Formula  Symmetry  Case  Functional  Remark  Result  measured
Ta₃VO₁₀  Pm, no. 6  -  PBEsol  -  cell parameter a 6.146 Å; cell parameter along the b axis 3.724 Å; lattice constant c 7.187 Å; density ρ 7.617 g/cm^3; mean nearest-neighbor separation 1.893 Å; lattice angle β of the conventional cell 92.53 deg  -
TiFeCoPt  P4mm, no. 99  -  PBE  -  cell parameter a 3.135 Å; lattice constant c 5.537 Å; density ρ 10.91 g/cm^3; mean nearest-neighbor separation 2.523 Å; minimum distance from Ti to its nearest neighbors 2.525 Å; maximum first-shell bond length around titanium 2.646 Å  -
In₃AuSn  Cm, no. 8  under uniaxial strain of -2% in the [010] direction  PBE  -  cell parameter a 6.742 Å; cell parameter along the b axis 3.642 Å; lattice constant c 11.03 Å; density ρ 8.326 g/cm^3; mean nearest-neighbor separation 2.969 Å; minimum distance from In to its nearest neighbors 2.840 Å  -
Sr₃CoVO₇  Aea2, no. 41  -  PBE+U  -  cell parameter a 5.452 Å; cell parameter along the b axis 5.452 Å; lattice constant c 21.13 Å  -
NiC₃P₄  I4̄2m, no. 121  pressure: 4 GPa  PBE  -  cell parameter a 4.501 Å; lattice constant c 8.873 Å; density ρ 4.038 g/cm^3; mean nearest-neighbor separation 1.909 Å  -
NiTa₂O₆  P1̄, no. 2  (001) biaxial strain, ε = +1%  PBEsol  -  cell parameter a 5.029 Å; cell parameter along the b axis 7.456 Å; lattice constant c 9.104 Å; density ρ 7.746 g/cm^3; mean nearest-neighbor separation 1.849 Å; minimum distance from Ta to its nearest neighbors 1.774 Å  -
Cu2FeSiTe4  Fmm2  +1.6% biaxial strain in the (001) plane  PBEsol  -  cell parameter a 8.442 Å; cell parameter along the b axis 8.468 Å; lattice constant c 11.49 Å; density ρ 5.836 g/cm^3; mean nearest-neighbor separation 2.545 Å; minimum distance from Cu to its nearest neighbors 2.535 Å  -
SnScAlO₄  R3m, no. 160  pressure: 4 GPa  PBEsol  -  cell parameter a 3.179 Å; lattice constant c 28.57 Å; density ρ 5.073 g/cm^3; mean nearest-neighbor separation 1.980 Å; Sn-site bond length averaged over the 4 nearest neighbours 2.280 Å  -
EuGa₄  I4/mmm, no. 139  (001) biaxial strain, ε = +1.5%  PBE  -  cell parameter a 4.497 Å; lattice constant c 10.48 Å; density ρ 6.748 g/cm^3; mean nearest-neighbor separation 2.733 Å; minimum distance from Eu to its nearest neighbors 3.415 Å; maximum first-shell bond length around europium 3.453 Å  unstrained EuGa4 (BaAl4-type tetragonal, I4/mmm): a = 4.38, c = 10.63 Å (single crystal, 4.5 K, single-crystal TOF neutron diffraction)
HfTa₄NbC₆  P3m1, no. 156  under uniaxial strain of -2.4% in the [112̄0] direction  PBEsol  -  cell parameter a 3.153 Å; lattice constant c 15.59 Å; density ρ 13.40 g/cm^3; mean nearest-neighbor separation 2.210 Å; minimum distance from Hf to its nearest neighbors 2.253 Å; maximum first-shell bond length around hafnium 2.286 Å  -
ScInN₂  R3̄m, no. 166  (0001) biaxial strain, ε = -2.4%  PBEsol  -  cell parameter a 3.168 Å; lattice constant c 15.75 Å; density ρ 6.831 g/cm^3; mean nearest-neighbor separation 2.233 Å; minimum distance from In to its nearest neighbors 2.291 Å; maximum first-shell bond length around indium 2.291 Å  -
S  P3₁21, no. 152  -  PBEsol  doubtful  cell parameter a 4.416 Å  -
Ga4SeS3  P3m1  -  PBE+D3(BJ)  -  cell parameter a 3.633 Å; lattice constant c 15.54 Å; density ρ 4.245 g/cm^3; mean nearest-neighbor separation 2.375 Å; minimum distance from S to its nearest neighbors 2.353 Å; maximum first-shell bond length around sulfur 2.355 Å  -
AlB₂N₂P  Imm2, no. 44  (001) biaxial strain, ε = -1.2%  PBEsol  -  cell parameter a 2.527 Å; cell parameter along the b axis 4.167 Å; lattice constant c 14.60 Å; density ρ 2.324 g/cm^3; mean nearest-neighbor separation 1.594 Å; minimum distance from Al to its nearest neighbors 1.860 Å  -
IrPtO₄  Pmmm, no. 47  (001) biaxial strain, ε = -1.5%  PBE  -  cell parameter a 3.165 Å; cell parameter along the b axis 6.343 Å; lattice constant c 6.513 Å; density ρ 11.46 g/cm^3; mean nearest-neighbor separation 1.978 Å; minimum distance from Pt to its nearest neighbors 1.968 Å  -
Na₅MnSbO₆  P3̄1c, no. 163  -  PBE+U  -  cell parameter a 5.878 Å; lattice constant c 12.57 Å  -
8H-SiC  P63mc  -  PBEsol  -  cell parameter a 3.079 Å; lattice constant c 20.14 Å; density ρ 3.221 g/cm^3; mean nearest-neighbor separation 1.886 Å; minimum distance from C to its nearest neighbors 1.885 Å; maximum first-shell bond length around carbon 1.893 Å  a = 3.079, c = 20.147 Å (8H, 300 K); SiC (phase not stated): density = 3.18 g/cm³ (ceramic, sintered)
wurtzite ZnS  -  -  PBEsol  -  cell parameter a 3.781 Å; lattice constant c 6.206 Å; density ρ 4.212 g/cm^3; mean nearest-neighbor separation 2.318 Å  a = 3.82, c = 6.26 Å (wurtzite 2H, synthetic), density = 4.09 g/cm³ (wurtzite 2H, X-ray density)
Mo₂Ti₂Si₃Ge  Pm, no. 6  (001) biaxial strain, ε = -0.5%  PBEsol  -  cell parameter a 5.083 Å; cell parameter along the b axis 2.936 Å; lattice constant c 7.900 Å; density ρ 6.260 g/cm^3; mean nearest-neighbor separation 2.566 Å; minimum distance from Ge to its nearest neighbors 2.596 Å  -
Hg₄ZnS₅  R3m, no. 160  (101̄0) biaxial strain, ε = -1.6%  PBE  -  cell parameter a 4.190 Å; lattice constant c 50.39 Å; density ρ 6.801 g/cm^3; mean nearest-neighbor separation 2.501 Å; minimum distance from S to its nearest neighbors 2.333 Å; maximum first-shell bond length around sulfur 2.571 Å  -
PtPdZn₂  Pmmm, no. 47  (001) biaxial strain, ε = -2%  PBEsol  -  cell parameter a 2.788 Å; cell parameter along the b axis 3.352 Å; lattice constant c 5.810 Å; density ρ 13.22 g/cm^3; mean nearest-neighbor separation 2.618 Å; minimum distance from Pt to its nearest neighbors 2.622 Å  -
LaMoP₃  Ama2, no. 40  -  PBEsol  -  cell parameter a 4.255 Å; cell parameter along the b axis 15.01 Å; lattice constant c 7.296 Å; density ρ 4.672 g/cm^3; mean nearest-neighbor separation 2.443 Å; minimum distance from P to its nearest neighbors 2.319 Å  -
SrAg₂Si₂  I4/mmm, no. 139  pressure: 2 GPa  PBE  -  cell parameter a 4.374 Å; lattice constant c 10.45 Å; density ρ 5.971 g/cm^3; mean nearest-neighbor separation 2.641 Å; minimum distance from Ag to its nearest neighbors 2.624 Å; maximum first-shell bond length around silver 2.624 Å  SrAg2Si2 (ThCr2Si2 type, I4/mmm) at ambient pressure: a = 4.38, c = 10.48 Å (X-ray diffraction), density = 5.94 g/cm³ (X-ray density, X-ray diffraction)
InAl₄Sb₅  R3m, no. 160  pressure: 2 GPa  r²SCAN  -  cell parameter a 4.375 Å; lattice constant c 53.52 Å; density ρ 4.669 g/cm^3; mean nearest-neighbor separation 2.656 Å; minimum distance from In to its nearest neighbors 2.743 Å; maximum first-shell bond length around indium 2.792 Å  -
PTaF₈  Cmmm, no. 65  pressure: 1.5 GPa  PBE+D3(BJ)  -  cell parameter a 5.801 Å; cell parameter along the b axis 7.313 Å; lattice constant c 6.713 Å; density ρ 4.244 g/cm^3; mean nearest-neighbor separation 1.849 Å; P-site bond length averaged over the 6 nearest neighbours 2.082 Å  -
BaCaSn₂O₆  P4/mmm, no. 123  (001) biaxial strain, ε = -2.4%  LDA  -  cell parameter a 3.942 Å; lattice constant c 8.182 Å; density ρ 6.671 g/cm^3; mean nearest-neighbor separation 2.148 Å; minimum distance from O to its nearest neighbors 1.972 Å; maximum first-shell bond length around oxygen 2.084 Å  -
PbAl₂ZrO₆  Imm2, no. 44  -  PBEsol  -  cell parameter a 5.371 Å; cell parameter along the b axis 7.440 Å; lattice constant c 5.264 Å; density ρ 7.079 g/cm^3; mean nearest-neighbor separation 1.966 Å; minimum distance from Pb to its nearest neighbors 2.313 Å  -
antifluorite Li₂O  -  pressure: 16 GPa  r²SCAN  -  cell parameter a 4.379 Å; density ρ 2.363 g/cm^3; mean nearest-neighbor separation 1.896 Å; minimum distance from Li to its nearest neighbors 1.896 Å; maximum first-shell bond length around lithium 1.896 Å; relative volume change -12.16 %  Li2O (Fm-3m) at ambient pressure: density = 2013 kg/m³ (298 K); Li2O (antifluorite, Fm-3m) at ambient pressure: a = 4.628 Å
TiPtSi  F4̄3m, no. 216  -  PBE  -  cell parameter a 5.897 Å; density ρ 8.781 g/cm^3; mean nearest-neighbor separation 2.553 Å  -
AlVAs₂Br₂  I4̄m2, no. 119  (001) biaxial strain, ε = +2%  PBEsol  doubtful  cell parameter a 5.069 Å; lattice constant c 10.57 Å; density ρ 4.738 g/cm^3; mean nearest-neighbor separation 2.532 Å; minimum distance from V to its nearest neighbors 2.537 Å; maximum first-shell bond length around vanadium 2.549 Å  -
Ta₇WC₆Si₂  Cm, no. 8  under uniaxial strain of -0.8% in the [001] direction  PBE  -  cell parameter a 9.790 Å; cell parameter along the b axis 4.454 Å; lattice constant c 10.27 Å; density ρ 12.87 g/cm^3; mean nearest-neighbor separation 2.147 Å; minimum distance from Si to its nearest neighbors 2.117 Å  -
β-SrSi₂  -  (110) biaxial strain, ε = +3%  PBE  -  cell parameter a 4.504 Å; lattice constant c 14.25 Å; density ρ 3.308 g/cm^3; mean nearest-neighbor separation 2.675 Å; minimum distance from Si to its nearest neighbors 2.376 Å; maximum first-shell bond length around silicon 2.545 Å  SrSi2 (α-ThSi2 type, I41/amd): a = 4.438, c = 13.83 Å (high-pressure high-temperature synthesised form, X-ray diffraction), density = 3.51 g/cm³ (high-pressure high-temperature synthesised form, X-ray diffraction)